DFT results

crystal	symmetry	system	method	remark	result	measured
TaNb2Si2Ge4	P1	-	r2SCAN	-	electronic DOS in a window of about ±0.4 eV centered on the Fermi energy 0.305 states/eV per atom; Hill shear modulus 128.3 GPa; aggregate Young's modulus Y (VRH) 306.4 GPa; enthalpy of mixing ΔH_mix from the C222 end members TaNb₂Ge₆ and TaNb₂Si₆ 18.41 meV/atom; νH 0.195; polycrystalline longitudinal sound velocity 6.325 km s⁻¹	-
LiSr2CuO4	P4/mmm	neutral Cu vacancy, 32-atom cell	PBEsol+U	doubtful: the moment doesn't fit the electron count, so bands are partly filled on this k-mesh	calculated E_LUMO − E_HOMO 0.000 eV	-
As2 Ga2 In5 P5	Cm	Ge(Ga) (next to 4 P), 1 in every 6 substituted	PBEsol	-	calculated E_LUMO − E_HOMO 0.000 eV	-
Co₂PtPdSi₂ (cobalt platinum palladium silicide)	P4mm	Pd(Si)⁰ (next to 4 Co, 4 Pd and 1 Pt), 24-atom cell, chemical potentials of the pure elements	optPBE-vdW	-	E_form 2.88 eV	-
YCuPb	P63mc	(10-10) surface, 3.9 Å film	r2SCAN+rVV10	-	electronic DOS in a window of about ±0.2 eV centered on the Fermi energy 0.685 states/eV per atom	-
Al6 C3 N2	R3̄m	Pt(Al) (next to 1 C and 3 N), 1 in every 24 substituted	LDA	doubtful: the moment doesn't fit the electron count, so bands are partly filled on this k-mesh	net spin magnetization integrated over the cell 0.844 μB; max. atomic spin moment ms 0.310 μB	-
FeMo5Co	Amm2	-	r2SCAN	doubtful: the cell and its end members may not have kept one structure	enthalpy of mixing ΔH_mix from the I4/mmm end members Fe₆Co and Mo₆Co 110.6 meV/atom	-
YVN₂ (yttrium vanadium nitride)	P6₃/mmc	(112̄0) facet, 7.7 Å thick layer	HSE06	doubtful	calculated E_gap 0.00 eV	-
Se1 Te5 Zn6	Pmm2	Cd(Zn) (site 1 of 4), 1 in every 12 substituted	HSE06	-	ΔE_sub 0.14 eV	-
V₃CrSe₈ (vanadium chromium selenide)	R3̄m	Sb(Se) (next to 1 Cr and 2 V), 1 in every 16 substituted	HISS	doubtful	net spin magnetization integrated over the cell 12.37 μB	-
As1 Sc3 Se2	C2/m	-	r2SCAN	-	ΘD (elastic) 394.5 K	-
Pt-Cu compound PtCu	I4₁/amd	-	optB88-vdW	-	electronic DOS in a window of about ±0.4 eV centered on the Fermi energy 0.822 states/eV per atom	-
Y-Pt-Cu compound Y₂Pt₅Cu₅	Pmmm	-	v2-sregTM	-	electronic DOS in a window of about ±0.4 eV centered on the Fermi energy 0.387 states/eV per atom	-
Ti₄InSnC₂ (titanium indium tin carbide)	P6̄m2	(112̄0) facet, 6.2 Å thick layer	r2SCAN	-	workfunction 3.63 eV	-
rock-salt ScS	Fm-3m	-	r2SCAN+rVV10	-	volume 17.6 Å3/atom	volume 17.23 Å³/atom (diffraction)
WMo₂VSe₈ (tungsten molybdenum vanadium selenide)	P3m1	Seᵢ⁰, calculated in a cell of 36 atoms	PBEsol+DMFT	-	largest persistent d-electron local moment in the paramagnet 0.586 μB; largest instantaneous d-shell magnetic moment 1.893 μB	-